1. (0001)-oriented beta-Si₃N₄ surface (P6₃/m, no. 176), t_film = 7.2 Å: r2SCAN VBM depth below vacuum 5.93 eV
2. (11-20)-oriented GaAlP₂ surface (P3m1, no. 156), t_film = 9.7 Å: PBE VBM depth below vacuum 5.62 eV
3. (110)-oriented cubic InP surface (F-43m, no. 216), t_film = 8.3 Å: PBEsol VBM depth below vacuum 5.23 eV; vs observed: ionisation energy 5.68 eV (single crystal, (110) face, photoelectric threshold)
4. (010)-oriented AgBi₂S₃Br surface (P2₁/m, no. 11), t_film = 4.0 Å: PBEsol VBM depth below vacuum 5.41 eV
5. Ga₄Te₂SeS (Pm, no. 6), nanosheet, 1L: r2SCAN VBM depth below vacuum 5.77 eV
6. (11-20)-oriented wurtzite SnC surface, 3.5 Å film with H-terminated surfaces: PBEsol VBM depth below vacuum 5.43 eV
7. (10-10)-oriented 4H-SiC surface, 10.7 Å film with H-terminated surfaces: PBEsol+D3(BJ) VBM depth below vacuum 4.88 eV
8. SnSe2, sheet: PBEsol VBM depth below vacuum 5.98 eV
9. (11-20)-oriented InAlP₂ surface (P3m1, no. 156), t_film = 6.0 Å: PBEsol VBM depth below vacuum 5.61 eV
10. Sc₃Sb₃Se₂STe₆, nanosheet: r2SCAN (remark: doubtful) VBM depth below vacuum 4.28 eV
11. InGaAlP3 (Imm2), (010) surface, 8.0 Å film: optB88-vdW VBM depth below vacuum 5.45 eV
12. γ-GaSe (R3m, no. 160), nanosheet, 1L: rev-vdW-DF2 VBM depth below vacuum 6.00 eV; vs observed: GaSe (phase not stated): ionisation energy 5.4 eV
13. KC (Immm), (100) surface, 4.7 Å film: PBE+D3 VBM depth below vacuum 3.62 eV
14. Ca2SeTe (R-3m), (11-20) surface, 4.4 Å film: HSE06 VBM depth below vacuum 5.42 eV
15. shcherbinaite (V₂O₅), (010)-oriented surface, t_film = 11.7 Å: HSE06 VBM depth below vacuum 7.60 eV
16. (110)-oriented chalcopyrite CuInSe₂ surface, t_film = 4.1 Å: HSE06 VBM depth below vacuum 5.94 eV; vs observed: CuInSe2 (I-42d): ionisation energy 5.65 eV (single crystal, (011) face, photoelectron spectroscopy)
17. (100)-oriented Ga₅P₃As₂ surface (I-4m2, no. 119), t_film = 5.9 Å: PBE+D4 VBM depth below vacuum 5.24 eV
18. β-Sn3N4 (P63/m), (0001) surface, 5.2 Å film: PBEsol VBM depth below vacuum 5.68 eV; vs observed: Sn3N4 (Fd-3m): ionisation energy 5.9 eV (film)
19. (001)-oriented TiGeO₄ surface (P-42₁m, no. 113), t_film = 17.6 Å: r2SCAN VBM depth below vacuum 6.01 eV
20. (010)-oriented InAlGa₂P₄ surface (Cm, no. 8), t_film = 9.9 Å: PBE+D3(BJ) VBM depth below vacuum 5.47 eV
21. stishovite (SiO₂) (P4₂/mnm, no. 136), (101)-oriented surface, t_film = 4.5 Å: rVV10 VBM depth below vacuum 7.74 eV; vs observed: SiO2 (amorphous): ionisation energy 9.4 eV
22. CaCl2, (111) film, about 8 Å thick, with I for the outermost Cl: PBE VBM depth below vacuum 7.21 eV
23. (001)-oriented beta-CsCl surface, t_film = 13.8 Å: PBE+D3(BJ) VBM depth below vacuum 5.66 eV; vs observed: CsCl (Pm-3m): ionisation energy 7.71 eV (photoelectric threshold)
24. SnSi2Ge3 (I-4m2), (100) surface, 6.1 Å film, hydrogen-capped: PBEsol VBM depth below vacuum 4.46 eV